| Crystal | Symmetry | System | experiment | Theory | Remark | Volume per atom [Å^3/atom] |
|---|---|---|---|---|---|---|
| uranium cobalt germanide (UCo<sub>2</sub>Ge<sub>2</sub>) | I4/mmm | - | volume = 15.81 Å³/atom (diffraction) | LDA | - | 15 |
| phosphorus | R-3m | -1.2% uniaxial deformation along [0001] | unstrained P (Cmce): volume = 19.03 Å³/atom (293 K, diffraction) | LDA | - | 22 |
| SrCaS2O8 | R-3 | -1.6% uniaxial strain along [0001] | - | GGA-PBEsol | - | 13 |
| LiBa4Ta3O12 | Im-3m | - | LiBa4Ta3O12 (P63mc): volume = 13.91 Å³/atom (diffraction) | HSE | - | 14 |
| intermetallic WCoCu<sub>4</sub> | F-43m | - | - | HSE | - | 12 |
| C<sub>6</sub>HI<sub>2</sub>N<sub>3</sub>O<sub>6</sub> | C2 | - | - | SevenNet-l3i5+D3(BJ) (machine-learned potential) | - | 15 |
| NiTa2Se6 | C2/m | at 0.5 GPa | - | rVV10 | - | 22 |
| Zr4TaC5 | I4/m | - | - | HSE | - | 12 |
| intermetallic UNiBi<sub>2</sub> | P4/nmm | - | - | GGA-PBEsol | not the ground state | 22 |
| Nb3VS10 | Pm | - | - | rev-vdW-DF2 | - | 22 |
| Nb<sub>2</sub>Sn<sub>3</sub>SSe<sub>9</sub> | P3m1 | under biaxial strain of +4.5% in the (0001) plane | - | rev-vdW-DF2 | - | 25 |
| AuCuSb<sub>2</sub>O<sub>2</sub>Se<sub>2</sub> | P-4m2 | - | - | MACE-MPA-0 (machine-learned potential) | - | 18 |
| Cs<sub>3</sub>Au<sub>2</sub>Cl<sub>3</sub>IBr | I-4m2 | - | - | GGA-PBEsol | - | 37 |
| chrome carbide | Cmcm | +1.2% uniaxial deformation along [010] | unstrained Cr3C2 (Pnma): volume = 9.02 Å³/atom (diffraction) | GGA-PBEsol | - | 9 |
| intermetallic Co<sub>3</sub>Ga | I4/mmm | - | - | PET-OMat-S (machine-learned potential) | - | 11 |
| intermetallic Ru<sub>2</sub>NiAl<sub>3</sub> | P4/mmm | - | - | MS-B86bl | - | 13 |
| C<sub>6</sub>H<sub>4</sub>BClF<sub>3</sub>PO<sub>2</sub> | C2/c | - | - | rVV10 | - | 13 |
| nickel ditelluride | Pa-3 | - | NiTe2 (P-3m1): volume = 22.94 Å³/atom (diffraction) | GGA-PBEsol | - | 21 |
| scandium tin selenide (Sc<sub>4</sub>SnSe<sub>3</sub>) | Cmmm | - | - | r²SCAN | - | 22 |
| C10H12N2O8Te2 | P-1 | - | - | r2SCAN+D3(BJ) | - | 11 |
| Hg<sub>5</sub>ZnS<sub>4</sub>TeSe | Pm | at a pressure of 0.5 GPa | - | GGA-PBEsol | - | 26 |
| niobium molybdenum chromium nitride (NbMo<sub>2</sub>CrN<sub>2</sub>) | P4mm | - | - | GGA-PBEsol | - | 12 |
| intermetallic PdAu<sub>5</sub>Cu<sub>4</sub> | Cmmm | - | - | EAM (force field) | - | 15 |
| CsCl-type cobalt monosilicide | - | under biaxial strain of -4.5% in the (001) plane | - | r2SCAN-L | - | 10 |
| Li2BaGeS3Se | Cm | - | - | r²SCAN | - | 23 |
| nickel platinum oxide (NiPtO<sub>4</sub>) | P-3m1 | -1% uniaxial deformation along [0001] | - | r2SCAN+rVV10 | - | 11 |
| intermetallic Rh<sub>2</sub>Pt<sub>2</sub>Ni<sub>3</sub>Al<sub>7</sub> | P4/mmm | - | - | GGA-PBEsol | - | 13 |
| Sr2AgBi | P4/mmm | P4/mmm order with 67% unlike pairs | - | r²SCAN | - | 33 |
| Ni12AlP3 | P4/mmm | +0.8% biaxial strain in the (100) plane | - | HSE | - | 10 |
| yttrium scandium niobium silicide (YScNb<sub>2</sub>Si<sub>2</sub>) | Ima2 | - | - | r²SCAN | - | 20 |
| Ru4CoPtAl6 | P4/mmm | - | - | r²SCAN | - | 13 |
| intermetallic CrIr<sub>3</sub> | Cmcm | - | - | GGA-PBEsol | - | 13 |